Calculated properties

Calculations on ZnCd₃S₄ (R3̄m) with SCAN+rVV10 yield a theoretical E_g^dir of 0.516 eV.
Calculations on NiPt₂Ti₃Si₃ (Imm2) with DFT-r2SCAN yield a theoretical E_g^dir of 1.018 eV.
With DFT-HSE06, we obtain for Ag5PO4Se (P4/nmm) a theoretical E_g^dir of 1.740 eV.
With GW (G₀W₀@PBE), we obtain for TaLiO₃ (Cmcm) a theoretical E_g^dir of 5.742 eV. In the lab, TaLiO3 (R3c) shows a smallest direct gap of 4.9 eV (298 K).
Calculations on TaScS₄ (P2/m) (+2.4% (100) biaxial strain, out-of-plane dimension fixed) with HSE06+D3 yield a theoretical E_g^dir of 1.086 eV, a strain energy of 11.79 meV per atom and a mean in-plane stress σ_∥ (positive = tensile) of 3.616 GPa.
Calculations on BiAc₂Li₄Rb₂Sb₃ (Cm) with DFT-HSE06 yield a theoretical E_g^dir of 1.246 eV.
Calculations on CaSe (P6₃/mmc) with DFT-HSE06 yield a theoretical E_g^dir of 2.671 eV. In the lab, CaSe (NaCl type, Fm-3m) shows a smallest direct gap of 4.9 eV (single crystal, 2 K, direct gap at X point).
With GW (G₀W₀@PBE), we obtain for MgCN₂ (R3̄m) (uniaxial strain ∥ [0001]: -2%) a theoretical E_g^dir of 6.446 eV.
With HSEsol, we obtain for Sn₂SrRb₂S₄ (C2/m) (biaxially strained by +2% in the (001) plane) a theoretical E_g^dir of 1.460 eV.
Calculations on BaCaTi2O6 (Pmm2) (+2.4% biaxial strain in the (100) plane, other dimensions held) with GW (G₀W₀@r2SCAN) yield a theoretical E_g^dir of 4.663 eV.
With DFT-r2SCAN, we obtain for AlY₃La₄O₁₂ (P1̄) (+2.4% (100) biaxial strain, out-of-plane dimension fixed) a theoretical E_g^dir of 4.717 eV.
Calculations on C₆H₈B₂O₄ (P1̄) (biaxially strained by -1.2% in the (010) plane) with DFT (LDA) yield a theoretical E_g^dir of 3.403 eV.
With DFT-HSE06, we obtain for CuScBaSe₃ (Cmcm) (uniaxial strain ∥ [100]: +1.5%) a theoretical E_g^dir of 1.852 eV.
Calculations on Ruddlesden-Popper SnBa₂O₄ (uniaxial strain ∥ [110]: -1%) with DFT-r2SCAN yield a theoretical E_g^dir of 3.773 eV.
Calculations on HfS₃ (P2₁/m) (+1% strain along [010], no Poisson relaxation) with N12 yield a theoretical E_g^dir of 1.258 eV. As measured, HfS3 (monoclinic ZrSe3-type, P21/m) has a smallest direct gap of 2.3 eV (nanostructure, UV-vis-NIR absorption).
With GW (G₀W₀@PBE), we obtain for HgNa₄P₂ (R3̄m) (uniaxial strain ∥ [0001]: +1.5%) a theoretical E_g^dir of 1.938 eV.
With GW (G₀W₀@HSE06), we obtain for Zn₅MgS₄Se₂ (P3m1) (pressure: 3 GPa) a theoretical E_g^dir of 3.450 eV.
Calculations on chalcopyrite AlAgTe₂ (biaxially strained by -3% in the (100) plane) with DFT-PBEsol yield a theoretical E_g^dir of 1.148 eV. In the lab, unstrained AlAgTe2 (I-42d) shows a band gap of 2.3 eV.
Calculations on Cd2Zn3SSe4 (R3m) with DFT-HSE06 yield a theoretical E_g^dir of 1.838 eV.
With DD-PBE0, we obtain for C₁₈H₁₀Cl₂O₂S₂ (P1̄) (uniaxial strain ∥ [100]: +0.75%) a theoretical E_g^dir of 2.951 eV. As measured, unstrained C18H10Cl2O2S2 (P-1) has an optical gap of 2.08 eV (295 K, optical spectroscopy).
Calculations on ZnMg₃STeSe₂ (Amm2) with B1WC yield a theoretical E_g^dir of 1.803 eV.
Calculations on Ca4Bi2O (I4/mmm) (+1% uniaxial strain along [100]) with DFT-HSE06 yield a theoretical E_g^dir of 1.770 eV, an orientationally averaged effective hole mass (harmonic average) of 0.224 m0, a strain energy of 0.632 meV per atom and a uniaxial stress (+ tensile, − compressive) of 0.841 GPa.
Calculations on Bi₂AgS₃Cl (P2₁/m) (biaxially strained by -1% in the (001) plane) with DFT-PBEsol yield a theoretical E_g^dir of 1.225 eV.
With DFT-PBEsol, we obtain for Hg₃Mg₂Se₅ (I4̄m2) a theoretical E_g^dir of 0.194 eV.